threefold F in HfO2, 2 nm on 1 nm of SiO2 with a dipole of +0.2 V was studied in PBEsol, where its equivalent oxide thickness (EOT) equals 1.45 nm.
Within r2SCAN+rVV10, PdRhAs (space group #62) is found to have a magnetic moment per atom of 0.00 μB/atom.
As measured, Ca2P2Se6 (P21/c) has a volume of 24.90 Å³/atom (diffraction). Within r2SCAN+rVV10, Ca2P2Se6 (space group P21/c) is found to have an atomic volume of 25.5 A^3/atom.
IrB2 (space group C2/m) was studied in r2SCAN+rVV10, where its atomic volume equals 9.4 A^3/atom.
Pt-covered Re(0001) strained by −2% at a temperature of 25 °C and a pressure of 1 Pa was studied in PBE (remark: counted from water less hydrogen), where its energy of O(ads) equals 1.97 eV.
Within r2SCAN+U+rVV10, Cr3O2Cl2 (space group C2/m) is found to have an atomic volume of 15.7 A^3/atom.
Yb3Si5 (space group #189) was studied in r2SCAN+rVV10, where its density equals 7.11 g cm⁻³, its E_hull (compound itself excluded from the hull) equals 8 meV per atom, its crystal binding energy relative to isolated atoms equals 4.48 eV/atom and its electronic DOS g(E_F) equals 0.84 per eV per atom.
Within r2SCAN, Y2TeS2 (space group #71) is found to have a magnetic moment per atom of 0.00 μB/atom.
rock-salt TlCl (space group Fm-3m) was studied in r2SCAN+rVV10, where its magnetic moment per atom equals 0.00 μB/atom.
Sc6F11 (space group #166) was studied in r2SCAN+rVV10, where its atomic volume equals 29.8 A^3/atom.
Within PBEsol, In2O3: In2O3 with 1 N and 2 H added, in charge state −1, structure 80c711 is found to have a relative energy (starting structure = 0) of -2.60 eV.
Within r2SCAN+rVV10, GaInZnS4 (space group #82) is found to have an E_hull (compound itself excluded from the hull) of 19 meV per atom.
WS2: monolayer WS2 with 4 O added and 1 S removed, structure 3b74d7 was studied in PBEsol, where its relative energy (starting structure = 0) equals -2.60 eV.
In experiments on Ag2S (P21/c), the formation enthalpy is -7.5 kcal/mol. Ag2S (space group P212121) was studied in r2SCAN+rVV10, where its ΔE_f equals -0.11 eV/atom.
LiSi2BO6 (space group #5) was studied in r2SCAN, where its magnetic moment per atom equals 0.00 μB/atom.
Hg2NaKF6 (space group #26) (element: F, temperature: 800, vacancies: 0) was studied in PET-MAD corrected by r2SCAN, by classical dynamics, where its log10 tracer self-diffusion coefficient of fluorine at 800 K with no defects introduced (DFT-corrected force-field MD, value or upper bound) equals -4.95 cm²/s, its log₁₀ of the 800 K F ionic conductivity σ (defect-free lattice, may be an upper limit) equals 0.30 log₁₀ of S/cm and its Arrhenius activation energy of fluorine diffusivity in the pristine bulk crystal from MD simulations using a DFT-corrected machine-learning potential equals 0.29 eV.
Within r2SCAN, Zr2CsAs3 (space group #164) is found to have a density of 5.72 g cm⁻³, an E_hull (compound itself excluded from the hull) of 27 meV per atom, a crystal binding energy relative to isolated atoms of 4.50 eV/atom and an electronic DOS g(E_F) of 0.21 per eV per atom.
Within r2SCAN, Cd2Pd11Ba4(001) surface (space group #12) is found to have a WF of 1.77 eV.
As measured, InYBa2Se5 (Cmc21) has a band gap of 2.31 eV (powder, diffuse reflectance). InYBa2Se5 (space group #36) was studied in r2SCAN+rVV10, where its computed bandgap equals 1.57 eV.
Ga2ZnO4 (space group #160) was studied in r2SCAN, where its ΔE_f equals -1.99 eV/atom.
Within r2SCAN, Mg3TeO6 (space group #146) is found to have an atomic volume of 10.5 A^3/atom.
Ni4CaCsAs4 (space group #123) was studied in PBE, where its magnetic moment per atom equals 0.00 μB/atom.
YNi4As2 (space group P42/mnm) was studied in r2SCAN, where its density equals 8.10 g cm⁻³, its crystal binding energy relative to isolated atoms equals 4.71 eV/atom and its electronic DOS g(E_F) equals 0.73 per eV per atom.
Within r2SCAN+rVV10, ZnSrO2(101) surface (space group #62) is found to have an E_vac − E_VBM of 4.28 eV.